GGA-PBE run on CsCl-type AgLi finished: K0 = 43 GPa
LDA run on Li3In intermetallic (Fm-3m) finished: K0 = 32 GPa
GGA-PBEsol run on ScLuO3 (P21/m) finished: K0 = 149 GPa
MACE-MPA-0 (machine-learned potential) run on SnC3O8 (C2) finished: K0 = 80 GPa
PET-MAD-S 1.6 (machine-learned potential) run on Zr2Ge2PI (P4mm) finished: K0 = 46 GPa
GGA-PBEsol run on C5 Hf1 Si4 (I-4) finished: K0 = 203 GPa
MACE-MPA-0 (machine-learned potential) run on Ca1 Co1 O1 S1 (Cmcm) finished: K0 = 76 GPa
GGA-PBE run on Ba4 K1 O1 Sb3 (I4/mcm) finished: K0 = 25 GPa
LDA run on tin platinum sulfide (SnPtS4) (P-3m1) finished: K0 = 59 GPa
SevenNet-l3i5 (machine-learned potential) run on tungsten iron boride (WFe2B3) (C2/m) finished: K0 = 286 GPa
SevenNet-l3i5 (machine-learned potential) run on Ta2Nb2TiN5 (C2/m) finished: K0 = 272 GPa
PET-MAD-S 1.6 (machine-learned potential) run on Hg6 S2 Se3 Te1 (P3m1) finished: K0 = 47 GPa
LDA run on Ni (Fm-3m) finished: K0 = 254 GPa [measured: bulk modulus 186 GPa (fcc)]
LDA run on rutile HfO2 (P42/mnm) finished: K0 = 243 GPa [measured: HfO2 (PbCl2 type, Pnma): bulk modulus 340 GPa]
r²SCAN run on D023 Pd3In, initial symmetry I4/mmm, configuration 1 finished: K0 = 161 GPa
MACE-MPA-0 (machine-learned potential) run on C1 Hf4 N1 S2 (P-31m) finished: K0 = 172 GPa
GGA-PBEsol run on CdAl2O4 (Imma) finished: K0 = 190 GPa
GGA-PBE run on D022 TaAl3 finished: K0 = 132 GPa
GGA-PBE run on ordered CaCl1.5Br0.5 (P-6m2) finished: K0 = 24 GPa
PET-MAD-S 1.6 (machine-learned potential) run on lead germanide (PbGe2) (P-6m2) finished: K0 = 49 GPa
MACE-MPA-0 (machine-learned potential) run on Co5Ag2Cu (P3m1) finished: K0 = 141 GPa
SevenNet-l3i5 (machine-learned potential) run on ZrMoNi6 intermetallic (Pmm2) finished: K0 = 188 GPa
MACE-MPA-0 (machine-learned potential) run on manganese mercury germanide (MnHg2Ge2) (Fmmm) (remark: not the ground state) finished: K0 = 57 GPa
LDA run on wurtzite CdO (P63mc) finished: K0 = 111 GPa [measured: CdO (Fm-3m): bulk modulus 147 GPa (powder, high-pressure X-ray diffraction)]
SevenNet-0 (machine-learned potential) run on Mg6ZnSe7 (R-3m) finished: K0 = 68 GPa
GGA-PBE run on cubic perovskite KMnF3 finished: K0 = 62 GPa [measured: bulk modulus 63.22 GPa (perovskite, single crystal, 298 K, isothermal, ultrasonic pulse)]
SevenNet-l3i5 (machine-learned potential) run on Hf1 N2 O1 Si1 (Cc) finished: K0 = 146 GPa
MACE-MPA-0 (machine-learned potential) run on Nb6InPb intermetallic (Pm-3) finished: K0 = 124 GPa
MACE-MPA-0 (machine-learned potential) run on ordered In0.5Ga0.5Sb (P3m1) finished: K0 = 44 GPa
r²SCAN run on C1 Si7 (P-43m) finished: K0 = 113 GPa
PET-OMat-S (machine-learned potential) run on lanthanum palladium silicide (LaPd2Si) (R-3m) finished: K0 = 93 GPa
MEAM (force field) run on Mn3Fe3Ni2 intermetallic (P4mm) finished: K0 = 158 GPa